First-principles data

crystal, symmetry, case, functional, cell volume per atom [Å³/atom], measured
Li2CuPO4, "Pmn2_1, no. 31", -, HSE, 10.2, -
V3O7, "Pmmn, no. 59", -, r²SCAN, 12.4, -
TlCuGaO4, "P2_1/m, no. 11", -, r²SCAN, 12.1, -
Mg6NiFeO8, Immm, -, r2SCAN+U, 9.4, -
TlCu2Te2, I4/mmm, -, GGA-PBEsol, 23.5, -
BaTh(BO3)2, "R-3, no. 148", -, GGA-PBEsol, 14.8, -
SrY2Sc7As2S8, "C2/m, no. 12", -, r²SCAN, 19.8, -
ordered W0.875Mo0.125Se2, "P-6m2, no. 187", -, r2SCAN+rVV10, 20.7, -
Ni9Te8, "P-6m2, no. 187", -, r²SCAN, 17.7, -
RhIrP, "Pnma, no. 62", -, r²SCAN, 13.6, -
Tc3N, P-6m2, -, r²SCAN, 11.9, -
BaBe12B, "Fm-3c, no. 226", -, r²SCAN, 10.3, -
CoBeP, Pnma, -, r²SCAN, 10.8, -
Ca3MnN3, "R-3, no. 148", -, r²SCAN, 15.7, -
YTa3O9, Pmc21, -, r²SCAN, 13.2, -
Mg6Zn7SnTe7Se7, "R3, no. 146", -, HSEsol, 27.5, -
S4O11, "P1, no. 1", -, r²SCAN, 14.7, -
CsTbTeCl2, "Pnma, no. 62", -, HSEsol, 34.1, -
FeNi2Pd3, Cmmm, -, r²SCAN, 13.2, -
ordered Cd0.0625Zn0.9375, "P-6m2, no. 187", -, r²SCAN, 15.1, -
LaTa3O9, "P2_1/m, no. 11", -, r²SCAN, 13.2, LaTa3O9 (Pnma): volume = 12.11 Å³/atom (diffraction)
Na8UO6, "R-3, no. 148", -, r²SCAN, 13.7, -
Pt2MoP7F24, "R3m, no. 160", -, r2SCAN+rVV10, 15.1, -
Sc3HfHgB7, "P-3, no. 147", -, r²SCAN, 11.4, -
ordered Mg0.5Hg0.5Te, "F-43m, no. 216", -, r2SCAN+rVV10, 34.0, -
BiSbClF7, P-1, -, HSEsol, 22.0, -
Ga2Al7, "P-3m1, no. 164", -, r²SCAN, 16.3, -
Ba5(BO3)3Br, "C222_1, no. 20", -, r2SCAN+rVV10, 17.2, -
NaSr6O6(O2), P21/m, -, GGA-PBEsol, 16.1, -
orthorhombic CaMoO3, -, no spin, r²SCAN, 11.7, CaMoO3 (Pnma): volume = 11.84 Å³/atom (diffraction)
La16Ni7VO24F16, "P-1, no. 2", -, r2SCAN+U, 13.6, -
Y2CoOs3Si4, "P4mm, no. 99", -, r²SCAN, 16.1, -